Calculated properties

Experimentally, La2O3 (hexagonal, P-3m1) has a density of 6.51 g/cm³ (X-ray). PBEsol gives La2O3 (P6/mmm) (started as P-62m) a calculated density of 4.843 g/cm^3, an average nearest-neighbor distance of 2.439 angstrom, a unit-cell edge length a of 6.299 angstrom, a lattice constant c of 3.251 angstrom and a shortest La–X distance (X any atom) of 2.439 angstrom. PBEsol predicts that ordered In0.5Ga0.5P0.75As0.25 (Pmm2) (-1% uniaxial strain parallel to [100]) has a hole effective mass (harmonic mean over directions) of 0.119 m₀, a strain energy Es of 0.797 meV/atom and a σ (uniaxial, tension positive) of -1.051 GPa. r2SCAN gives iron ditelluride (FeTe2) (P-3m1) (remark: doubtful: it includes the strain energy of another functional's geometry) a relative energy vs. the Pnnm polymorph of 116.4 meV/atom. PBE gives a sheet of Se4TaW (uniaxial strain εxx = +4.8%, x ∥ shortest lattice vector) a workfunction of 5.3 eV. vdW-DF-cx predicts that ordered Hf0.5Zr0.5CO4 (I-4m2) (1.5 GPa) has a volume of 9 Å3/atom. PBE predicts that GeSi2N4 (Imma) (-1.6% biaxial strain in the (001) plane) has a unit-cell edge length a of 5.532 angstrom, a lattice parameter b of 5.552 angstrom, a lattice constant c of 8.060 angstrom, a calculated density of 4.959 g/cm^3, an average nearest-neighbor distance of 1.825 angstrom and a shortest N–X distance (X in the first shell) of 1.776 angstrom. r2SCAN gives C2HfW (R-3m) ((11-20) biaxial strain, ε = +1.2%) a density of states N(E) averaged over approximately EF ± 0.2 eV of 0.265 states/eV per atom, an average electron speed at the Fermi level of 6.331 10⁵ m/s, a strain energy Es of 6.558 meV/atom and an avg. in-plane stress (+ = tension) of 7.765 GPa. r2SCAN gives Ti4Co5Ni (P4/mmm) a density of states N(E) averaged over approximately EF ± 0.2 eV of 0.727 states/eV per atom, a spin polarization ratio near the Fermi energy of -3.58 % and a highest spin magnetic moment among all atomic sites of 1.615 μ_B. r2SCAN gives CrCuK3O4 (Cmcm) a net magnetization of 0.4 μB per atom. PET-OMAD-S (machine-learned potential) predicts that Ga5P2As2Sb (I-4m2) has a G_VRH of 36.68 GPa, a modulus of elasticity (Hill average) of 92.72 GPa, an elastic stiffness c11 of 122.1 GPa, an elastic stiffness c12 of 26.25 GPa, an elastic stiffness c13 of 48.29 GPa and an elastic stiffness c33 of 99.46 GPa. r2SCAN predicts that CoCu (P6_3/mmc) (+1.6% uniaxial strain parallel to [1-100]) has a net magnetization of 0.9 μB per atom. PBE predicts that Cd5MgS6 (Cm) has a hole effective mass (harmonic mean over directions) of 0.366 m₀. Measurements on HgIn2Te4 (I-4) find a volume of 33.81 Å³/atom (diffraction). PET-OMAD-S (machine-learned potential) predicts that defect chalcopyrite HgIn2Te4 has a volume of 34 Å3/atom. r2SCAN predicts that CGa4 (P-43m) (4 GPa) has a density of states N(E) averaged over approximately EF ± 0.2 eV of 0.301 states/eV per atom. r2SCAN predicts that Rb2AgI3 (P-3m1) (on the lattice of K2AgI3) has a conduction-band effective mass of 0.33 m₀. LDA gives ordered ZnS0.5Te0.5 (P3m1) (1.5 GPa) (remark: doubtful: the gap is so narrow that the bands may be crossed or inverted) a theoretical minimum direct band gap of 0.087 eV. PBEsol gives AsCuNiSb (P3m1) a density of states N(E) averaged over approximately EF ± 0.2 eV of 0.393 states/eV per atom and an average electron speed at the Fermi level of 6.838 10⁵ m/s. PET-OMat-S (machine-learned potential) predicts that AgCo7O8 (R-3m) (remark: doubtful: it relaxed to a cell whose proportions differ from the given one's by over 8%; without LO-TO splitting) has an ω_max(Γ) of 535 cm^-1. PBEsol+U predicts that NbO4V (Cmmm) has a density of states N(E) averaged over approximately EF ± 0.2 eV of 0.131 states/eV per atom, a spin polarization ratio near the Fermi energy of 66.32 % and a highest spin magnetic moment among all atomic sites of 1.820 μ_B. r2SCAN predicts that C2TaTi (P4/mmm) has a density of states N(E) averaged over approximately EF ± 0.2 eV of 0.280 states/eV per atom, an average electron speed at the Fermi level of 7.206 10⁵ m/s, a G_VRH of 231.3 GPa, a modulus of elasticity (Hill average) of 553.7 GPa, an elastic stiffness c11 of 601.6 GPa and an elastic stiffness c12 of 185.3 GPa. vdW-DF2 predicts that Cd3Pd (Pm-3m) has a density of states N(E) averaged over approximately EF ± 0.2 eV of 0.331 states/eV per atom and an average electron speed at the Fermi level of 11.85 10⁵ m/s. In experiments on BiTaO4 (phase not stated), the density is 9.149 g/cm³ (from XRD lattice parameters). PBEsol predicts that bismuth tantalate (BiTaO4) (Cmmm) has a calculated density of 8.925 g/cm^3, an average nearest-neighbor distance of 2.037 angstrom, a unit-cell edge length a of 7.194 angstrom, a lattice parameter b of 7.302 angstrom, a lattice constant c of 3.216 angstrom and a Bi-site bond length averaged over the 6 nearest neighbours of 2.334 angstrom. PBE+U gives CdGeMn2O5 (P4/nmm) a volume of 13 Å3/atom. PBEsol gives LaMnZn2 (P4/mmm) (-1.5% biaxial strain in the (001) plane) a net magnetization of 0.8 μB per atom. PBEsol predicts that NbPO5 (C2/c) has a conduction-band effective mass of 0.85 m₀. PBEsol+U gives BeSSe2Zn2 (P3m1) a theoretical E_gap of 2.1 eV. PBEsol predicts that a sheet of Sn4S5Te2Se has a density of states N(E) averaged over approximately EF ± 0.2 eV of 0.171 states/eV per atom. PET-OMat-S (machine-learned potential) gives HgS6SnSr4 (P-3m1) a ΔEf of -1.5 eV/atom. PBEsol gives ordered Ge0.5Si0.5O2 (P321) (6 GPa) a volume of 15 Å3/atom. PBE gives Cu2InO4Sc (P-3m1) (+1.5% (11-20) biaxial strain, out-of-plane dimension fixed) an average nearest-neighbor distance of 1.950 angstrom, a shortest Cu–X distance (X in the first shell) of 1.863 angstrom and a maximum first-shell Cu–neighbour separation r_max of 1.882 angstrom. r2SCAN gives AsIZn2 (P3m1) a theoretical E_gap of 0.0 eV. PBEsol gives D023 HfAl3 (I4/mmm) (+1% uniaxial strain along [001]) a density of states N(E) averaged over approximately EF ± 0.2 eV of 0.274 states/eV per atom, a strain energy Es of 0.891 meV/atom and a σ (uniaxial, tension positive) of 1.922 GPa.